First-principles data

[WC] double perovskite La₂NiTiO₆: maximum atom-resolved spin moment = 1.539 Bohr magnetons [experimental value: ordered moment = 2.05 μB (for Ni, 1.5 K, neutron powder diffraction)]
[HSE12s] SrAu₂AgZn₂ (101̄0) surface in P3̄m1, #164, 15.4 Å thick film: electron work function = 3.97 eV
[DFT-LDA] HfTi₃Ga₂ in Pmc2₁, #26, neutral point defect Tiᵢ, calculated in a cell of 24 atoms: density of states within about 0.4 eV of the Fermi energy = 1.117 states/eV per atom
[optB88-vdW] Zr2AlSi2 in C2/c, (010) surface, 7.8 Å film: density of states within about 0.2 eV of the Fermi energy = 0.532 states/eV per atom
[PET-MAD-S 1.6 (machine-learned potential)] SrLu₂F₈ in C2/m, #12: G_H = 35.05 GPa, Hill-averaged Young's modulus = 93.46 GPa, largest normal-mode wavenumber at the simulation cell's Brillouin-zone center = 456.0 1/cm, VRH Poisson's ratio = 0.333, longitudinal sound speed in the polycrystalline material = 4.464 km s⁻¹, polycrystalline transverse sound velocity = 2.233 km s⁻¹
[optB88-vdW] K₃Au₃As₂ in R3̄m, #166, neutral point defect v(As), vs. pure elements, 32 atoms/cell (remark: doubtful: it includes the strain energy of another functional's geometry): formation energy E_f = 2.16 eV
[DFT (PBEsol)] RhPd₂In₆ in P3̄m1, #164: density of states within about 0.2 eV of the Fermi energy = 0.430 states/eV per atom
[r2SCAN meta-GGA] MnPd5Bi in P4/mmm, neutral Mn vacancy, 28-atom cell, from the pure elements (remark: doubtful: it includes the strain energy of another functional's geometry): formation energy E_f = 2.73 eV
[OFR2] rhombohedral perovskite LaNiO₃, point defect Hf(Ni), doped with 25% hafnium: density of states within about 0.4 eV of the Fermi energy = 0.117 states/eV per atom, near-E_F spin polarization = 55.27 %, net spin magnetic moment per cell = 4 Bohr magnetons, maximum atom-resolved spin moment = 1.305 Bohr magnetons
[HSE06 hybrid DFT] chalcopyrite MgSiAs₂, point defect Sb(Si), sublattice concentration 1/16 (remark: doubtful: it includes the strain energy of another functional's geometry): substitution energy = 1.78 eV
[r²SCANh] Mg₇CoGe₆O₂₁ in P1, #1, dopants far apart (remark: doubtful): computed largest E_g near the Fermi energy = 2.511 eV
[SCAN] Ba₆GaBi₂ in P6̄2m, #189: density of states within about 0.4 eV of the Fermi energy = 0.995 states/eV per atom
[DFT (PBEsol)] Ti₃WCo₂ in P4/mmm, #123: density of states within about 0.2 eV of the Fermi energy = 0.884 states/eV per atom, G_H = 58.65 GPa, Hill-averaged Young's modulus = 159.9 GPa, c11 = 260.4 GPa, c12 = 203.8 GPa, c13 = 129.5 GPa
[optB86b-vdW] CrAl₂ (001) surface in I4₁/amd, #141, 17.3 Å thick film: magnetization M = 0.85 μB per atom
[HSE06 hybrid DFT] CoAu₂CuSn₄ (112̄0) surface in P3m1, #156, 4.1 Å thick film (remark: doubtful: it includes the strain energy of another functional's geometry): γ_surf = 0.86 J/m^2
[M11] B₇P₂As₃Sb₂ in R3m, #160, point defect N(P) (site 1 of 2), sublattice concentration 1/6: computed largest E_g near the Fermi energy = 4.690 eV, computed ε(lowest unoccupied) − ε(highest occupied) = 4.690 eV
[BEEF-vdW] V₄PdS₈ in I4̄m2, #119, neutral point defect Va(S) (3-fold site), vs. pure elements, 26 atoms/cell (remark: doubtful: it includes the strain energy of another functional's geometry): formation energy E_f = 1.48 eV
[optB88-vdW] Sr₂MgBi₂ (110) surface in Cmc2₁, #36, 14.1 Å thick film: electron affinity = 2.10 eV
[r2SCAN meta-GGA] Sr₆PdNi in P3̄1c, #163, point defect Li(Pd), sublattice concentration 1/4: substitution energy = 1.72 eV
[DFT (PBEsol)] Rb2TeBr4I2 in I4/m: c13 = 8.84 GPa, c33 = 19.16 GPa, c44 = 4.80 GPa, VRH Poisson's ratio = 0.315, longitudinal sound speed in the polycrystalline material = 1.967 km s⁻¹, polycrystalline transverse sound velocity = 1.022 km s⁻¹
[r2SCAN meta-GGA] TiTa₅Al₂C₄ in P3̄m1, #164, point defect Si(C) (next to 3 Ta and 3 Ti), doped with 6.25% silicon: length of lattice vector a = 3.107 Å, length of lattice vector c = 19.09 Å, avg. dopant–NN distance (6 neighbors) = 2.333 Å, volume change per atom = 1.884 %
[DFT (PBEsol)] Fe₃Co₃Ni in R3m, #160: magnetization M = 1.77 μB per atom
[PET-OMat-S+D3(BJ) (machine-learned potential)] W₃Se₂S₃Te in Cm, #8: bulk modulus K = 51 GPa
[r2SCAN meta-GGA] LuYO₄, (010)-cut slab, ~7 Å thick, indexed on the ordered crystal's axes, outermost Lu replaced by Sc: valence band maximum below the vacuum level = 4.56 eV